Compound	Space group	System	Method	Remark	Result	lab value
Hf2SSe2Te	P3m1	-	PBE	-	calculated band-gap energy 0.00 eV	-
NdSi2Zn2	I4/mmm	in the unit cell of NdNi2Si2	PBEsol	-	net spin moment 0.73 Bohr magnetons per atom	-
Ba4HfO12Sn3	Im-3m	-	SevenNet-0 (machine-learned potential)	-	cell volume per atom 14.7 Å3/atom	-
HfSiCSn	P3m1	-	PBE	doubtful: it includes the strain energy of another functional's geometry	E_f 0.42 eV per atom	-
SiGe	P3m1	-	PBEsol	-	calculated band-gap energy 0.52 eV	Si0.5Ge0.5 (alloy, amorphous): optical gap 1.43 eV (film, hydrogenated a-Si,Ge:H, about 50 at.% Ge, magnetron sputtered, Tauc plot)
MoCo2Ni	Pmm2	on the lattice of MnCo2Ni	PBEsol	-	calculated band-gap energy 0.00 eV	-
Fe3O6Re	P21/c	-	r2SCAN	-	net spin moment 1.10 Bohr magnetons per atom	-
Bi2Sr2Zn	Ibam	-	r2SCAN	doubtful	electronic density of states near the Fermi level (within about 0.2 eV) 0.035 states/eV per atom	-
rock salt InN	-	-	RPBE	-	cell volume per atom 13.5 Å3/atom	InN (P63mc): volume 15.39 Å³/atom (diffraction)
ordered W0.5Mo0.5S2	P-6m2	-	PBEsol+D3(BJ)	without LO-TO splitting	highest optical phonon frequency at Γ 477 cm-1	-
TaMoS4	P-6m2	+1.2% biaxial strain in the (0001) plane	PBE+D3(BJ)	-	cell volume per atom 18.4 Å3/atom	-
Cd2S3SeZn2	P3m1	under biaxial strain of +1.5% in the (0001) plane	PBEsol	-	wavenumber of the lowest-lying optical phonon at the Brillouin zone centre (negative if imaginary) 21.47 cm-1	-
Pd3P2S8	P-3m1	-1.5% biaxial strain in the (0001) plane, other dimensions held	rev-vdW-DF2	-	electron band mass 1.08 mₑ	-
rutile O2V	P42/mnm	-	PBEsol	-	electronic density of states near the Fermi level (within about 0.2 eV) 0.507 states/eV per atom; electron spin polarization in an energy window around EF 83.13 %	-
HfSe3TeZr	P3m1	under biaxial strain of -1.5% in the (0001) plane	r2SCAN+D3(BJ)	-	cell volume per atom 26.0 Å3/atom	-
BaO6SrZr2	P4/mmm	-	LDA	-	calculated band-gap energy 3.07 eV	-
HfN4TiZr2	P4mm	-	MACE-MPA-0 (machine-learned potential)	without LO-TO splitting	highest optical phonon frequency at Γ 543 cm-1	-
I2Sn	-	two-dimensional (2D) nanosheet, in the unit cell of PbI2	PBE	-	ionization energy 5.89 eV	-
CrB-type SiYb	Cmcm	-	PBEsol	-	cell volume per atom 21.0 Å3/atom	-
Ba2Hg3O14Pd7	C2/m	uniaxial ε_[001] = +2.4%, ε⊥ = 0	PET-OMAD-S (machine-learned potential)	-	energy difference ΔE with respect to the unstrained lattice 5.774 meV per atom; uniaxial stress (+ tensile, − compressive) 5.478 GPa	-
LuInGa2O6	P-3m1	-	PBEsol	-	wavenumber of the lowest-lying optical phonon at the Brillouin zone centre (negative if imaginary) 77.92 cm-1	-
AlC2GaMn6	Fm-3m	uniaxially strained by +0.8% along [111]	CHGNet 0.3.0 (machine-learned potential)	-	energy difference ΔE with respect to the unstrained lattice 0.171 meV per atom; uniaxial stress (+ tensile, − compressive) 0.572 GPa	-
MoN2Zr	P-6m2	-	LAK	-	cell volume per atom 11.3 Å3/atom	-
GeN4Si2	Pm	applied [010]–[100] shear of +3%	PBE	-	direction-averaged hole mass mh (harmonic mean) 1.176 mₑ; energy difference ΔE with respect to the unstrained lattice 2.739 meV per atom; shear stress 2.588 GPa	-
CoNiRu	P3m1	under biaxial strain of +3% in the (0001) plane	rSCAN	-	electronic density of states near the Fermi level (within about 0.2 eV) 1.255 states/eV per atom; avg. Fermi velocity vF 2.956 10⁵ m/s; electron spin polarization in an energy window around EF -29.13 %; largest on-site spin moment 2.070 Bohr magnetons	-
Al2O6SrTi	P4/mmm	-	r2SCAN	-	calculated band-gap energy 0.55 eV	-
ilmenite LiNbO3	-	+2.4% (10-10) biaxial strain, out-of-plane dimension fixed	PBEsol	doubtful	electron band mass 2.13 mₑ	-
WMo3O12	Pm	-	HSE06	-	calculated band-gap energy 2.55 eV	-
ordered Mg0.5Zn0.5O	R-3m	-	SCAN	doubtful: it includes the strain energy of another functional's geometry	ΔE relative to Pmn21 5.92 meV per atom	-
Al3BN4	P-43m	under biaxial strain of +2.4% in the (001) plane	GW (G0W0 from PBEsol)	-	calculated band-gap energy 4.39 eV	-
HfLaLiO6Ti	F-43m	at a pressure of 2.5 GPa	HSE06	-	calculated Eg^dir 3.899 eV	-
CTiW	P3m1	at a pressure of 10 GPa	PET-MAD-S 1.6 (machine-learned potential)	-	wavenumber of the lowest-lying optical phonon at the Brillouin zone centre (negative if imaginary) 183.9 cm-1	-